Computed values

compound	symmetry	case	method	remark	result	experiment
Zr₂GeSiO₈	I4̄	uniaxial [110] strain of -1.2%	PW91	-	volume 10.4 Å³ per atom	-
Sr2ZrTiO6	P4mm	-	rigid-ion Morse (force field)	doubtful	energy relative to the P4/mmm structure 12.65 meV/atom	-
Sn₄Ni₃Au	Pmma	-	r2SCAN	-	density 9.552 g/cm³; mean distance to the nearest neighbour 2.584 Å; lattice constant a 5.241 Å; lattice constant b 3.989 Å; lattice constant c 14.10 Å; mean distance from the Ni site to its 8 nearest neighbours 2.609 Å	-
ordered GaP₀.₄As₀.₆	I4̄m2	-	revTPSS	-	calculated smallest direct gap 0.831 eV	GaP0.4As0.6 (alloy, F-43m): band gap = 1.91 eV (300 K)
TiHfLaKO₆	F4̄3m	-	PBE	-	volume 13.1 Å³ per atom	-
WLi₈O₆	R3̄	-	SCAN	doubtful	density of states within about 0.4 eV of the Fermi level 0.423 states/eV per atom	-
Ta₂NaKS₆	P4/mmm	-	SevenNet-l3i5 (machine-learned potential)	-	volume 22.7 Å³ per atom	-
ordered SnSe₀.₅Te₀.₅	Cm	-	r2SCAN	-	volume 30.6 Å³ per atom	-
VCoNiSi3	R3m	+2.4% uniaxial strain along [0001]	LDA	-	density of states within about 0.4 eV of the Fermi level 0.549 states/eV per atom	-
B2 ZrRu	Pm3̄m	-	SCAN	-	density of states within about 0.2 eV of the Fermi level 0.241 states/eV per atom; mean Fermi velocity 6.839 10⁵ m/s	-
PtCo₃Fe₄	P4/mmm	-	PBE	-	lattice constant a 5.819 Å; lattice constant c 2.880 Å; density 10.14 g/cm³; mean distance to the nearest neighbour 2.467 Å; shortest distance from Pt to its first shell of neighbours 2.602 Å; longest distance from Pt to its first shell of neighbours 2.909 Å	-
PbSi₅C₅Sn	P3m1	+1.6% biaxial strain parallel to (0001), zero out-of-plane strain	rev-vdW-DF2	-	density of states within about 0.4 eV of the Fermi level 0.138 states/eV per atom; energy relative to the unstrained cell 9.116 meV/atom; mean in-plane stress, positive in tension 6.515 GPa	-
TiSnPb₂O₆	Pmm2	+4.5% shear deformation between [100] and [001]	PBE	-	energy relative to the unstrained cell 2.259 meV/atom; shear stress 1.151 GPa	-
MoWSe₂Te₂	P6̄m2	-2.25% biaxial strain parallel to (0001)	optB88-vdW	-	volume 23.5 Å³ per atom	-
zinc silicon nitride (ZnSiN₂)	P3m1	-	PET-OMAD-S (machine-learned potential)	without LO-TO splitting	highest zone-center phonon 1004 cm⁻¹	-
InPdAg₂Au	R3m	-3.6% biaxial strain parallel to (0001), zero out-of-plane strain	r2SCAN+rVV10	-	density of states within about 0.2 eV of the Fermi level 0.273 states/eV per atom	-